Calculated properties

GaTe (R-3m), uniaxial [11-20] strain of -1.5% by r2SCAN+D3(BJ) (remark: without LO-TO splitting) -> highest zone-center phonon 292 cm⁻¹; vs experimental value: unstrained GaTe (C2/m): highest zone-centre phonon = 284 cm⁻¹ (Raman scattering)